rSCAN run on ordered PbHf0.5Ti0.5O3 (P4/mmm) finished: calculated smallest direct gap = 1.963 eV
HSE12s run on Hf2Zr2Se7Te (Cm), +1% uniaxial strain along [001] finished: calculated smallest direct gap = 0.370 eV
DFT-r2SCAN run on HfLa2MgO6 (R3), in the MgY2HfO6 lattice finished: calculated smallest direct gap = 5.126 eV
HSE06+D3 run on 2H-GaS finished: calculated smallest direct gap = 2.805 eV, hole mass (harmonic mean over directions) = 0.537 m_e; vs measured: smallest direct gap 3.05 eV (hexagonal)
GW (G0W0 from HSE06) run on BiScO4 (Cmmm), under biaxial strain of -0.5% in the (010) plane finished: calculated smallest direct gap = 2.536 eV, median energy of the optical transitions = 9.001 eV
DFT-PBEsol run on hexagonal La2O3 (P-3m1), -2% biaxial strain in the (11-20) plane finished: calculated smallest direct gap = 3.870 eV; vs measured: La2O3 (C-form, Ia-3): optical gap 5.6 eV (film, onset of strong absorption, UV absorption edge)
DFT-HSE06 run on MoLa2O6 (I-42m), at a pressure of 6 GPa finished: calculated smallest direct gap = 5.027 eV, median energy of the optical transitions = 9.574 eV; vs measured: MoLa2O6 (I-42m) at ambient pressure: band gap 3.65 eV (powder, absorption edge from reflection spectrum)
evGW0@r2SCAN run on ordered Mg1.5Zn0.5PbS2Se (P1) finished: calculated smallest direct gap = 3.006 eV
DD-r2SCANH run on C12H4N4S3 (Pna21), at 1.5 GPa finished: calculated smallest direct gap = 2.405 eV
HISS run on GaB2NP2 (P3m1) finished: calculated smallest direct gap = 2.574 eV, hole mass (harmonic mean over directions) = 0.360 m_e, shear modulus (Hill average) = 154.0 GPa, Young's modulus (Hill average) = 361.9 GPa, elastic constant C11 = 416.9 GPa, elastic constant C12 = 74.58 GPa
DFT-HSE06 run on CuAg2AsO4 (P1) finished: calculated smallest direct gap = 1.621 eV
DFT (LDA) run on ZrSn2S6 (P-3m1), on the lattice of ZrSn2Se6 finished: calculated smallest direct gap = 1.256 eV
DFT-r2SCAN run on AlSbSSe3 (P1) finished: calculated smallest direct gap = 1.739 eV
DFT-HSE06 run on Zn6S5Te (R3) finished: calculated smallest direct gap = 2.854 eV
DD-PBE0 run on Be2SrNa2F8 (R-3m), under +1.2% shear between [11-20] and [1-100] finished: calculated smallest direct gap = 13.19 eV
mBJ run on Sc4P2SbAsO16 (Immm) finished: calculated smallest direct gap = 2.660 eV
HSE06+D3(BJ) run on C8H8Br4 (P2_1/c) finished: calculated smallest direct gap = 4.563 eV, hole mass (harmonic mean over directions) = 1.458 m_e
vdW-DF run on ordered Sn0.75Si0.25O2 (I-42m), in the Zr3SiO8 lattice finished: calculated smallest direct gap = 0.545 eV
TPSS run on monoclinic Y2O3 (C2/m), +1.5% biaxial strain in the (010) plane finished: calculated smallest direct gap = 4.320 eV; vs measured: unstrained Y2O3 (Ia-3): band gap 5.5 eV
CAM-B3LYP run on TiGeO4 (I-4), in the SiGeO4 lattice finished: calculated smallest direct gap = 9.602 eV, median energy of the optical transitions = 13.48 eV
rev-vdW-DF2 run on γ-GaSe (R3m) finished: calculated smallest direct gap = 0.634 eV; vs measured: band gap 2.0 eV
DFT-HSE06 run on ordered In0.6Al0.2Ga0.2P0.4As0.6 (Pm) finished: calculated smallest direct gap = 1.040 eV
MN12-SX run on In3ScO6 (R-3), +5.4% shear strain between [11-20] and [0001] finished: calculated smallest direct gap = 2.918 eV
r2SCAN0 run on C4H9PO4S (Pc), +1% uniaxial strain along [001] finished: calculated smallest direct gap = 6.420 eV